Simulation summary

formula & symmetry & case & theory & remark & result & experimental value \\
\hline
tetragonal Pb5SnSi2 & I-4, tetragonal & - & AM05 & doubtful: it includes the strain energy of another functional's geometry & formation energy from the elements 0.37 eV atom⁻¹ & - \\
cubic Al2RhIr & Fm-3m, cubic & - & MACE-MPA-0 (machine-learned potential) & - & V/N 13.6 Å³/atom & - \\
monoclinic Be2Si2AsP3 & C2, monoclinic & - & DFT-HSE06 & - & theoretical energy gap 1.69 eV & - \\
AlB2-type Ga2Ba & P6/mmm, hexagonal & - & DFT-HSE06 & without LO-TO splitting & ω_max(Γ) 187 cm^-1 & - \\
Cd5SSe3Te & R3m & +2.4% uniaxial strain along [11-20], other dimensions held & DFT-PBEsol & - & frequency of the lowest Γ-point optical mode (negative values denote imaginary frequencies) 22.71 cm^-1 & - \\
NbRuPt2 & P4/mmm & - & DFT (LDA) & - & V/N 14.6 Å³/atom & - \\
monoclinic BiSbSe2Te & P2_1/m, monoclinic & at a pressure of 3 GPa & rVV10 & - & V/N 29.1 Å³/atom & - \\
orthorhombic stannic oxide & Fddd, orthorhombic & - & DFT (LDA) & - & V/N 13.4 Å³/atom & SnO2 (P42/mnm): volume = 11.92 Å³/atom (diffraction) \\
trigonal Pt2HfO6 & P-31m, trigonal & - & DFT-r2SCAN & doubtful & m_e* 0.80 m_e & - \\
Rb2NbSeI2Br3 & Fmm2 & - & HISS & - & V/N 36.6 Å³/atom & - \\
rhombohedral TlCs3F4 & R3m, rhombohedral & - & optB88-vdW & - & θ_D from elastic constants 153.9 K & - \\
NaBeAs & P63/mmc & - & r²SCAN+D4 & - & V/N 18.4 Å³/atom & volume = 18.85 Å³/atom (diffraction) \\
monoclinic In2NaKI3Br & Pm, monoclinic & - & DFT-HSE06 & - & density 3.808 g cm⁻³; mean nearest-neighbour distance 3.229 Å; unit cell dimension a 8.368 Å; lattice parameter b 4.851 Å; lattice constant c 8.474 Å; ∠(a, c) of the conventional cell 107.5 degrees & - \\
monoclinic Hg3TeS2 & C2, monoclinic & - & DFT-HSE06 & - & formation energy from the elements -0.22 eV atom⁻¹ & - \\
cubic CuAuMg2 & Fm-3m, cubic & - & MACE-MPA-0 (machine-learned potential) & - & frequency of the lowest Γ-point optical mode (negative values denote imaginary frequencies) 81.67 cm^-1 & - \\
Ca2InO3Cl & P4/nmm & - & LC-ωPBE & - & theoretical energy gap 9.04 eV & - \\
orthorhombic InAl2Co4Ge & Pmmm, orthorhombic & - & DFT-PBEsol & - & net magnetization 0.20 μB per atom & - \\
monoclinic Hg2Cd2Mg2TeS5 & C2, monoclinic & +3% [010] uniaxial strain & DFT-HSE06 & - & theoretical E_g (direct) 1.544 eV; strain-induced change in total energy 2.043 meV/atom; tension-positive uniaxial stress 0.873 GPa & - \\
Mg2V2O7 & P-1 & +1.6% uniaxial strain along [100] & DFT-r2SCAN & - & low-frequency dielectric constant 12.0 & unstrained Mg2V2O7 (P-1): static permittivity = 10.5 (polycrystal, microwave dielectric measurement) \\
hexagonal AuYSi & P-6m2, hexagonal & - & OFR2 & - & V/N 20.3 Å³/atom & AuYSi (P63mc): volume = 20.03 Å³/atom (diffraction) \\
rhombohedral Ga2NAs & R3m, rhombohedral & - & DFT-r2SCAN & doubtful & intraband plasma frequency ω_p (isotropic average) 2.171 eV; ab-plane unscreened plasma frequency 2.439 eV; Drude ħω_p (c-axis component) 1.497 eV & - \\
Ba4CuZn & P4/mmm & - & DFT-HSE06 & - & elastic modulus C33 28.63 GPa; elastic modulus C44 7.53 GPa; isotropic Poisson ratio (VRH) 0.222; longitudinal sound velocity v_l (polycrystalline) 2.514 km s⁻¹; S-wave velocity of the polycrystalline material 1.502 km s⁻¹; θ_D from elastic constants 140.9 K & - \\
rhombohedral IrNaS2 & R3m, rhombohedral & - & PET-OMat-S (machine-learned potential) & - & compression modulus 72 GPa & - \\
monoclinic InGa2Al3As4BiSb & Cm, monoclinic & - & MACE-MPA-0 (machine-learned potential) & - & S-wave velocity of the polycrystalline material 2.214 km s⁻¹; θ_D from elastic constants 245.1 K & - \\